DFT results

[PBEsol] monoclinic Li6Pb4TaNbN8 (C2, #5), in the Li6Ba4TaNbN8 lattice: mean nearest-neighbour (NN) spacing = 2.083 Å, avg. NN distance at the Pb site (16 neighbors) = 3.160 Å
[HSE06+BSE] rhombohedral SrLa2HfO6 (R-3, #148) (remark: doubtful): binding energy of the first direct exciton = 0.656 eV, first bright exciton energy EX = 5.160 eV, refractive index n at 589 nm with electron-hole interaction = 2.126
[mBEEF] SnIn2GeP4 (Fmm2), +3% biaxial strain in the (001) plane, other dimensions held: DOS within ~0.2 eV of EF = 0.102 states/eV per atom
[PET-OMat-S (machine-learned potential)] tetragonal TaMnPd6 (P4/mmm, #123): bulk modulus = 172 GPa
[PBEsol] monoclinic Cs2CaMn2Te4 (C2/m, #12): atomic volume = 34.6 Å3/atom
[sX-LDA] rhombohedral Sn2Ge5Se7 (R-3m, #166): calculated VBM–CBM gap = 0.00 eV
[PET-MAD-S 1.6 (machine-learned potential)] Pd5Zn3 (Cmmm): atomic volume = 14.2 Å3/atom
[rigid-ion Morse (force field)] 2H delafossite CuCrO2, -1.5% isotropic strain within the (0001) plane: atomic volume = 10.9 Å3/atom [measured: unstrained CuCrO2 (P63/mmc): volume = 10.92 Å³/atom (diffraction)]
[LDA] Nb3Cu (P4/nmm): DOS within ~0.2 eV of EF = 0.908 states/eV per atom
[r²SCAN+SOC] orthorhombic Zr3Bi2P (Cmcm, #63): DOS within ~0.4 eV of EF = 0.523 states/eV per atom
[HSE06+BSE] triclinic C10H18Br2N4S2Sn (P-1, #2): binding energy of the first direct exciton = 1.110 eV, first bright exciton energy EX = 3.454 eV, refractive index n at 589 nm with electron-hole interaction = 2.065
[r2SCAN] orthorhombic VGeO4 (Cmmm, #65): atomic volume = 9.6 Å3/atom
[PET-OMat-S (machine-learned potential)] monoclinic Co3PtAl2 (Cm, #8): isotropic shear modulus μ (Hill approximation) = 71.66 GPa, Hill-averaged Young's modulus = 187.3 GPa, Poisson's ratio νH in the Hill approximation = 0.307, polycrystalline longitudinal sound velocity = 5.231 km s⁻¹, transverse acoustic velocity vT in polycrystalline form = 2.763 km s⁻¹, θD^el = 395.6 K
[MS-B86bl] tetragonal BaIr2BAs (I4mm, #107), shear strain of +3.6% between the [110] and [001] directions: calculated VBM–CBM gap = 0.00 eV
[PBEsol] PbBiAsO5 (P-1): directionally averaged hole effective mass (harmonic mean) = 2.435 m_e, isotropic shear modulus μ (Hill approximation) = 21.62 GPa, Hill-averaged Young's modulus = 52.74 GPa, Poisson's ratio νH in the Hill approximation = 0.220, polycrystalline longitudinal sound velocity = 2.845 km s⁻¹
[MS-PBEl] orthorhombic MnFePtPd (Imm2, #44), in the MnFePtNi lattice: net magnetic moment μ = 0.00 μB/atom
[r²SCAN-L] tetragonal Ti3Ga (I4/mmm, #139), +3% (001) biaxial strain, out-of-plane dimension fixed: DOS within ~0.2 eV of EF = 0.960 states/eV per atom, average electron speed at the Fermi level = 2.330 10⁵ m/s
[r²SCAN+rVV10] tetragonal PbBeSTe (I-4m2, #119) (remark: doubtful): average electron effective mass = 0.31 m_e
[vdW-DF-cx] PtS2 (P-3m1), on the lattice of NiS2: bulk modulus = 128 GPa
[PET-OMat-S (machine-learned potential)] CaZn2O3 (P3m1), at 12 GPa: atomic volume = 12.8 Å3/atom
[Stillinger-Weber (force field)] orthorhombic HgCdSeTe (Fmm2, #42): transverse acoustic velocity vT in polycrystalline form = 1.693 km s⁻¹, θD^el = 179.9 K
[MACE-MPA-0 (machine-learned potential)] orthorhombic AgMnTiTe4 (Imma, #74): isotropic shear modulus μ (Hill approximation) = 9.62 GPa, Hill-averaged Young's modulus = 27.04 GPa, Poisson's ratio νH in the Hill approximation = 0.406, polycrystalline longitudinal sound velocity = 3.168 km s⁻¹, transverse acoustic velocity vT in polycrystalline form = 1.261 km s⁻¹, θD^el = 139.6 K
[MACE-MPA-0 (machine-learned potential)] tetragonal Mn4Fe2GeSi (P-4m2, #115): ΔHf = -0.21 eV atom⁻¹
[PBEsol+DMFT] rhombohedral Mn2Pd4InSb (R-3m, #166): maximum PM-phase persistent d-shell moment = 4.005 μ_B, largest instantaneous d-electron local moment = 4.080 μ_B
[HSE06] monoclinic C6H8I2N2Ni (P2/c, #13): calculated VBM–CBM gap = 2.85 eV
[PBEsol] InGaB2As4 (Cm): transverse acoustic velocity vT in polycrystalline form = 3.187 km s⁻¹, θD^el = 395.8 K
[WC] MnHg3Se4 (P-43m), no spin: DOS within ~0.4 eV of EF = 0.621 states/eV per atom
[PBEsol] Sc2Se (P63mc), on the lattice of Sc2S: DOS within ~0.2 eV of EF = 0.866 states/eV per atom
[PBEsol0] triclinic In2AlGaSe6 (P1, #1), +1.5% uniaxial strain parallel to [001]: calculated Eg (direct) = 2.537 eV
[r2SCAN] monoclinic Ru4NiGe5 (C2/m, #12): atomic volume = 13.5 Å3/atom
[r²SCAN+D3(BJ)] rhombohedral C5N4 (R3c, #161), +3% isotropic strain within the (11-20) plane: threshold energy for strong absorption (10 per micrometer) = 6.486 eV, 589 nm reflectivity = 7.144 %, 589 nm refractive index = 1.730, extinction coefficient k at 589 nm = 0.000, 193 nm refractive index = 2.587, extinction coefficient k at 193 nm = 0.111
[r2SCAN] CuS2O7 (P-1): a = 5.022 Å, lattice parameter b = 6.767 Å, c lattice constant = 8.148 Å, calculated density = 2.940 g/cm³, mean nearest-neighbour (NN) spacing = 1.509 Å, d_min(O–first shell) = 1.422 Å